DFT results

Calculations on SSb2Te2 (R3m) with RPBE+D3 yield a ΔHf of -0.2 eV/atom.
Calculations on O8SiSn2Ti (P3m1) with r2SCAN (remark: doubtful: it includes the strain energy of another functional's geometry) yield a ΔHf of -2.2 eV/atom.
With r2SCAN, we obtain for CuMgO2 (P-6m2) a ΔHf of -1.8 eV/atom.
Calculations on CuZr (R-3m) with revPBE yield a ΔHf of 0.2 eV/atom.
With PET-MAD-S 1.6 (machine-learned potential), we obtain for Al3AsGaSb3 (Cm) a ΔHf of -0.3 eV/atom.
With PBE, we obtain for HfTi7Si7Ge (Pm) (remark: doubtful: it includes the strain energy of another functional's geometry) a ΔHf of -0.7 eV/atom.
With SCAN, we obtain for GeSi (P63/mmc) a ΔHf of 0.4 eV/atom.
Calculations on CoIrNiSi6 (P3m1) with revTPSS (remark: doubtful: it includes the strain energy of another functional's geometry) yield a ΔHf of -0.5 eV/atom.
With PW91, we obtain for MoPtSe6Zr (R3) (remark: doubtful: it includes the strain energy of another functional's geometry) a ΔHf of -0.6 eV/atom.
With PBE+D3(BJ), we obtain for S2Se4Sn3 (C2/m) (ordered, space group C2/m, 56% unlike pairs) a ΔHf of -0.4 eV/atom.
With PBEsol, we obtain for platinum silicide (PtSi) (P63/mmc) (remark: doubtful: it includes the strain energy of another functional's geometry) a ΔHf of -0.6 eV/atom. Measurements on PtSi (Pnma) find a formation enthalpy of -120 kJ/mol (298.15 K).
Calculations on NbSi3C2Ge2 (Cmm2) with PBE yield a ΔHf of 0.3 eV/atom.
Calculations on Pt2TaY (Amm2) with SevenNet-0 (machine-learned potential) yield a ΔHf of -0.9 eV/atom.
With r2SCAN, we obtain for CoIrSi2 (P21) a ΔHf of -0.5 eV/atom.
With r2SCAN, we obtain for AlAs6Ga3In2 (P3m1) a ΔHf of -0.4 eV/atom.
Calculations on Hf3Se2Te6W (P3m1) with LDA (remark: doubtful: it includes the strain energy of another functional's geometry) yield a ΔHf of -0.6 eV/atom.
With SevenNet-l3i5 (machine-learned potential), we obtain for CuIrSc2V2 (P4/mmm) a ΔHf of -0.2 eV/atom.
With MACE-MPA-0 (machine-learned potential), we obtain for C2N3Ta3Zr2 (I4mm) a ΔHf of -1.1 eV/atom.
Calculations on Ca2SeTe (R3m) with SCAN yield a ΔHf of -1.7 eV/atom.
With PBE, we obtain for NbSi4Ta3 (Pmmm) a ΔHf of -0.1 eV/atom.
Calculations on CuF5Li4 (I4/mmm) with PBEsol yield a ΔHf of -2.5 eV/atom.
With PBEsol, we obtain for CsLiO6Ta2 (Fm-3m) a ΔHf of -2.5 eV/atom.
Calculations on C5GeSi4 (R3m) with PET-OMat-S (machine-learned potential) yield a ΔHf of -0.1 eV/atom.
Calculations on HfS4Zr (Pmmn) with r2SCAN yield a ΔHf of -1.6 eV/atom.
With revPBE, we obtain for ZnSn3O4 (P4mm) (remark: doubtful: it includes the strain energy of another functional's geometry) a ΔHf of -1.1 eV/atom.
Calculations on ClMn2P (P4mm) with PBE (remark: doubtful: it includes the strain energy of another functional's geometry) yield a ΔHf of -0.3 eV/atom.
With PBE, we obtain for KNa2S3 (Amm2) a ΔHf of -0.8 eV/atom.
With PBE, we obtain for HgS6Zn5 (P3m1) a ΔHf of -0.7 eV/atom.
Calculations on Dy10Eu3Fe4Mg7 (R3m) with PBE+U yield a ΔHf of 0.1 eV/atom.
With SevenNet-0 (machine-learned potential), we obtain for stannous oxide (SnO) (Pmn21) (remark: doubtful: it includes the strain energy of another functional's geometry) a ΔHf of -1.2 eV/atom. In the lab, SnO (P4/nmm) shows a formation enthalpy of -280.7 kJ/mol (298 K).
Calculations on AlLa2MnO6 (P4/mmm) with PBEsol yield a ΔHf of -3.1 eV/atom.
With PW91, we obtain for CuFeSe2 (R-3m) (started as R-3m) (remark: doubtful: it includes the strain energy of another functional's geometry) a ΔHf of 0.0 eV/atom.